Crystal	Space group	Case	Functional	Remark	Result	experiment
Bi2Te3	-	point defect Si_Bi in a sheet, Si doping level: 7.14%	PBEsol	-	ionization potential 5.0 eV	-
rutile SnO2	-	(001) slab, film thickness 8.0 Å	PBEsol	-	calculated E_gap 0.5 eV	bulk SnO2 (rutile, P42/mnm): band gap 3.7 eV
PdNiSi	P3m1	(11-20) surface, 7.9 Å film	PBEsol	-	average DOS within approximately ±0.2 eV of the Fermi level 0.587 states/eV per atom	-
In2AgNa3	No. 227	point defect Cd_Ag, 1 of 4 replaced	PBEsol	-	substitutional energy 0.0 eV	-
In	-	thin film exposing the (110) face, slab thickness of about 13 Å	r2SCAN	-	work function Φ 3.9 eV	-
chalcopyrite GaAgTe2	-	point defect Cd_Ga, 1 of 8 replaced	PBEsol	-	lattice constant a 6.286 Å; lattice constant c 12.16 Å; mean dopant–neighbour distance over the 4 closest atoms 2.768 Å; ΔV_atom/V_atom 0.676 %	-
Ta2N	No. 141	(110) slab, film thickness 4.6 Å	PBEsol	-	average DOS within approximately ±0.2 eV of the Fermi level 0.817 states/eV per atom	-
HfGeSn2O8	No. 119	-	r2SCAN	-	density 6.953 g/cm3; mean distance to the closest neighbouring atom 1.926 Å; lattice constant a 6.475 Å; lattice constant c 7.025 Å; average distance between Sn and its 4 nearest neighbours 1.945 Å	-
Mg2ZnCdSn4O12	Pm	-	HSE06@PBE	-	calculated E_gap 2.9 eV	-
antifluorite Li2Se	-	-	PBE	-	lattice constant a 6.006 Å	a = 6.017 Å (295 K)
Mo3WTe8	No. 187	neutral point defect V_Te (site 4 of 4), vs. pure elements, 36 atoms/cell	rVV10	-	defect formation energy 1.9 eV	-
Cd2Mg2I5Cl3	-	2D sheet	LDA	doubtful	electron affinity (EA) 4.1 eV	-